Calculated properties

| crystal | space group | system | method | result | experiment |
|---|---|---|---|---|---|
| CrB-type titanium monoboride | - | - | r2SCAN, quasi-harmonic to first order | αV/3 at 300 K (r2SCAN) 5.9 10⁻⁶/K; linear thermal expansivity α averaged from 300 K to 1000 K using the r2SCAN meta-GGA 7.6 10⁻⁶/K; average Grüneisen parameter at 300 K (r2SCAN) 1.33; thermal pressure coefficient αK_T at 300 K calculated with r²SCAN 3.71 MPa/K | TiB (Pnma): linear thermal expansion coefficient 8.6 10⁻⁶/K |
| Al2MnSi | P6_3/mmc | - | r2SCAN | E_f -0.19 eV atom⁻¹ | - |
| Ag2TeSe2 | C2/m | (10-1) surface | r2SCAN+rVV10 | specific surface energy 0.37 J/m² | - |
| ordered Hg0.25Cd0.75S | Pmn2_1 | - | strained cells' levels (r2SCAN, without spin-orbit coupling) | deformation potential constant for holes 1.9 eV | - |
| Hf3Pd4Ge4 | Immm | - | r2SCAN | density 11.27 g/cm^3; decomposition energy (negative if stable) 87 meV/atom; atomisation energy per atom 5.33 eV atom⁻¹; electronic density of states at the Fermi level N(EF) 0.24 per eV per atom | - |
| In4PtSr (0 1 0) surface | Cmcm | - | r2SCAN+rVV10 | work function φ 4.11 eV | - |
| zircon thorium germanate | - | - | Boltzmann equation in r2SCAN | fractional contribution of intermode tunnelling to κph at T = 300 K from the phonon Boltzmann equation in r2SCAN 3.00 %; ratio of maximum to minimum directional lattice thermal conductivity at 300 K from the Boltzmann transport equation with the r2SCAN functional 1.15; lowest directional κL at 300 K (r2SCAN, phonon BTE) 10.69 W/(m·K); mean phonon Γ/ω at 300 K (r2SCAN BTE) 1.30 %; κl,avg (300 K, phonon BTE, r2SCAN) 11.22 W/(m·K) | - |
| Zn2SiO4 | I-42d | - | HSE06 | V/N 11.4 Å3/atom | Zn2SiO4 (R-3): volume 12.46 Å³/atom (diffraction) |